First-principles data

According to r²SCAN, rhombohedral sodium gallium indium iodide (NaGaIn2I6) in #148 has a lowest zone-center optical phonon frequency (negative if imaginary) of 34.31 cm⁻¹.
At the optB86b-vdW level, rhombohedral silver magnesium mercury fluoride (Ag2MgHgF6) in #148 (remark: doubtful: it includes the strain energy of another functional's geometry) shows an E_f of -1.94 eV atom⁻¹.
When CaIn2O4 (orthorhombic, Pnma) is measured, the band gap is 3.88 eV (powder, diffuse reflectance). At the DD-RSH-CAM level, cubic calcium indate in #227 shows a calculated VBM–CBM gap of 5.00 eV.
According to r²SCAN, MgHgZn2S4 in I-42m has a lattice parameter along the a axis of 5.544 angstrom, a cell parameter along the c axis of 11.34 angstrom, a mass per unit volume of 4.611 g/cm^3 and a mean nearest-neighbour distance of 2.386 angstrom.
According to PET-OMat-S (machine-learned potential), trigonal calcium scandium nickel arsenide (CaScNi2As2) in #164 has an E_f of -0.89 eV atom⁻¹.
According to r²SCAN, trigonal GaB2P3 in #156 has an E_f of -0.26 eV atom⁻¹.
According to PBEsol, rhombohedral Al4BAs3Bi2 in #160 has an electronic DOS in a window of about ±0.2 eV centered on the Fermi energy of 0.100 states/eV per atom.
According to HSEsol, Al3Se2S2 in C2/m has a calculated VBM–CBM gap of 0.00 eV.
At the GW (G0W0 from r²SCAN) level, monoclinic ScGa2AsS3 in #8 shows a calculated VBM–CBM gap of 2.22 eV.
According to PBEsol, trigonal calcium phosphide in #164 (remark: without LO-TO splitting) has an ω_max(Γ) of 275 cm⁻¹.
At the HSE03 level, Si3CSn2 in Imm2 (+0.75% biaxial strain in the (100) plane) shows an electronic DOS in a window of about ±0.2 eV centered on the Fermi energy of 0.101 states/eV per atom, an elastic strain energy of 1.294 meV per atom and an average in-plane normal stress (+ tensile, − compressive) of 1.338 GPa.
At the PBEsol level, triclinic AlInAg2S2Se2 in #1 shows an E_f of -0.53 eV atom⁻¹.
In the lab, unstrained ScVO4 (I41/amd) shows an optical gap of 3.49 eV (77 K, lowest band of the luminescence excitation spectrum). According to DD-r²SCANH, scheelite-type scandium vanadate in #88 (-0.75% biaxial strain in the (001) plane) has a calculated Eg^dir of 4.407 eV.
At the PBEsol level, cubic zirconium niobium nitride (Zr3NbN4) in #221 shows a mass per unit volume of 7.651 g/cm^3, a mean nearest-neighbour distance of 2.255 angstrom, a lattice parameter along the a axis of 4.510 angstrom and a mean bond length between the Zr site and its 6 nearest neighbours of 2.255 angstrom.
At the r²SCAN level, rhombohedral calcium mercury bromide (CaHgBr2) in #166 (on the lattice of CaHgI2) shows a mean nearest-neighbour distance of 3.322 angstrom and a mean bond length between the Br site and its 3 nearest neighbours of 2.966 angstrom.
At the HSE06 level, cubic Hf-Mn-Ir-Rh compound HfMnIrRh in #216 (remark: without LO-TO splitting) shows an ω_max(Γ) of 219 cm⁻¹.
At the PBEsol level, AgTl2AsTe2 in I-4m2 shows an electronic DOS in a window of about ±0.2 eV centered on the Fermi energy of 0.156 states/eV per atom, a Voigt–Reuss–Hill shear modulus of 13.43 GPa, a VRH Young's modulus of 36.44 GPa, a single-crystal elastic constant C11 of 61.76 GPa, a single-crystal elastic constant C12 of 28.38 GPa and a single-crystal elastic constant C13 of 37.00 GPa.
At the LDA level, tetragonal Ni-Cu-Al compound Ni2CuAl in #123 shows a bulk modulus B of 206 GPa.
According to r²SCAN, orthorhombic Cs3Br2Cl in #63 (remark: without LO-TO splitting) has an ω_max(Γ) of 112 cm⁻¹.
According to PBEsol, tetragonal gold silicide (Au3Si) in #140 (on the lattice of Ir3Si) has a phonon-limited basal-plane resistivity at 300 K of 18.33 μΩ-cm, a phonon resistivity ρph parallel to c at T = 300 K of 13.32 μΩ-cm, a λ of 0.621 and an electron mean free path at 300 K of 6.006 nm.
According to LDA, cubic V-Mn-Ga compound VMnGa2 in #216 (on the lattice of VMnAl2) has a magnetic moment of 0.00 μB/atom.
According to Stillinger-Weber (force field), monoclinic cadmium zinc selenide (Cd2ZnSe3) in #9 has a highest Γ-point phonon frequency of the simulation cell of 311.8 cm⁻¹.
According to PET-OMAD-S (machine-learned potential), tetragonal tantalum aluminum gallium germanide (Ta8AlGaGe2) in #89 (-1.2% biaxial strain in the (001) plane) (remark: without LO-TO splitting) has an ω_max(Γ) of 402 cm⁻¹.
According to PET-OMat-S (machine-learned potential), HfTiMoZn in F-43m has a longitudinal wave velocity of the polycrystalline aggregate of 4.380 km s⁻¹, an isotropic aggregate VS of 1.891 km s⁻¹ and a θD from elastic constants of 247.0 K.
According to r²SCAN+rVV10, rhombohedral CdPb4STe4 in #166 (+3% uniaxial strain along [1-100]) has an elastic strain energy of 3.880 meV per atom and a stress along the uniaxial loading direction (positive for tension) of 1.296 GPa.
At the HSE06 level, hexagonal TiHfNS in #186 shows an electronic DOS in a window of about ±0.2 eV centered on the Fermi energy of 0.340 states/eV per atom.
According to HSE12s, hexagonal La2O3 in P-3m1 has a highest Γ-point phonon frequency of the simulation cell of 560.3 cm⁻¹.
According to r²SCAN+rVV10, Sn3GeSe4 in Cm has an E_f of -0.29 eV atom⁻¹.
At the WC level, monoclinic scandium aluminum nitride (Sc2AlN3) in #12 (on the lattice of Sc2GaN3) shows a calculated VBM–CBM gap of 0.30 eV.
At the PBEsol level, hexagonal Pt-Ni-Ga compound PtNiGa in #194 shows a bulk modulus B of 216 GPa.
At the SevenNet-l3i5 (machine-learned potential) level, tetragonal CdSnSeTe in #99 shows a Voigt–Reuss–Hill shear modulus of 13.67 GPa, a VRH Young's modulus of 35.42 GPa, a ν_VRH of 0.295, a longitudinal wave velocity of the polycrystalline aggregate of 2.736 km s⁻¹, an isotropic aggregate VS of 1.474 km s⁻¹ and a θD from elastic constants of 159.7 K.
According to PBEsol, orthorhombic Cr-Pt compound CrPt2 in #71 (remark: not the ground state; doubtful) has a bulk modulus B of 294 GPa.